DFT results

According to PET-OMat-S (machine-learned potential), LiRuGa2 [Fm-3m] (remark: without LO-TO splitting) has a top optical phonon of 385 cm⁻¹.
At the rVV10 level, Ta2Sn2S6TeSe [P3m1] shows a volume of 23.4 Å³ per atom.
At the GFN1-xTB (tight binding) level, W4S5Se3 [Pm] (remark: doubtful: it relaxed to a cell whose proportions differ from the given one's by over 8%) shows a mean electron mass of 0.73 electron masses.
At the PBE+D3 level, Ag2PbAsI [P3m1] (+0.75% biaxial strain in the (0001) plane) shows a volume of 28.1 Å³ per atom.
At the PET-OMat-S (machine-learned potential) level, Zn2SSe [P3m1] (-1% biaxial strain in the (0001) plane) shows an energy relative to the unstrained cell of 1.808 meV/atom and a mean in-plane stress, positive in tension of -1.342 GPa.
At the r²SCAN level, KCoMnF6 [Imma] shows a net moment of 0.78 μB per atom.
At the LDA level, TiNiCo2Si2 [P2_1/c] (+1.2% shear deformation between [100] and [010]) shows a density of states within about 0.4 eV of the Fermi level of 0.755 states/eV per atom.
At the LDA level, Pb2SiC2 [R3m] shows a volume of 17.7 Å³ per atom.
According to PBE, ScNbFe4 [P-6m2] has an energy of formation of -0.19 eV per atom.
At the PBE+D3(BJ) level, titanium(IV) sulfide [P-3m1] ((0001) plane strained biaxially by +3%, remaining dimensions unchanged) shows an energy relative to the unstrained cell of 15.62 meV/atom and a mean in-plane stress, positive in tension of 4.742 GPa.
According to HSE06@PBE, MgZnO2 [Pmn2_1] (+1% isotropic strain within the (001) plane) has a calculated smallest direct gap of 3.504 eV. Measurements on MgZnO2 (alloy, P63mc) find a band gap of 4.5 eV (film).
According to rev-vdW-DF2, InGaNBi [P3m1] has an energy of formation of 0.12 eV per atom.
At the PBE level, TiTaC2 [P4/mmm] shows a resistivity times mean free path, ρλ (in the basal plane) of 9.469 10⁻¹⁶ Ω m² and a resistivity times mean free path, ρλ (along c) of 9.518 10⁻¹⁶ Ω m².
At the r2SCAN+rVV10 level, rhombohedral chromium trichloride [R-3] (-0.75% uniaxial deformation along [11-20]) shows a mean transverse strain of 0.161 %.
According to LDA, 2H-gallium(III) arsenide has a volume of 22.2 Å³ per atom. As measured, GaAs (F-43m) has a volume of 22.59 Å³/atom (diffraction).
According to HSE06@PBE, Zr2GeSiO8 [I-4] (-1% biaxial strain in the (001) plane) has a calculated smallest direct gap of 6.538 eV.
At the RPBE level, Na2TaNbO6 [R3] (remark: doubtful) shows a hole mass (harmonic mean over directions) of 2.498 m_e.
At the PBEsol level, Zn3Bi2 [Pn-3m] (pressure: 3 GPa) (remark: doubtful) shows a density of states within about 0.2 eV of the Fermi level of 0.250 states/eV per atom.
According to optB86b-vdW, nickel cobalt sulphide [Fd-3m] has a calculated band gap of 0.00 eV. As measured, it has a band gap of 0 eV (spinel, metallic, no gap).
At the PBE level, Na2YAuCl6 [Fm-3m] (pressure: 2 GPa) shows a volume of 28.3 Å³ per atom.
At the PBEsol level, Pb2GeSe3 [P-3m1] (+1% isotropic strain within the (10-10) plane) shows a lattice constant c of 10.42 Å, a density of 7.658 g/cm³, a mean distance to the nearest neighbour of 2.929 Å, a shortest distance from Ge to its first shell of neighbours of 2.827 Å, a longest distance from Ge to its first shell of neighbours of 2.844 Å and a strain normal to the (10-10) plane of -0.880 %.
At the WC level, α-LiGaO2 [R-3m] shows a mean electron mass of 0.40 electron masses.
At the PBEsol level, ScGa2AlO6 [R3] (remark: without LO-TO splitting) shows a top optical phonon of 673 cm⁻¹.
According to PET-OMAD-S (machine-learned potential), HfTiGe2Si2 [F222] has a volume of 15.7 Å³ per atom.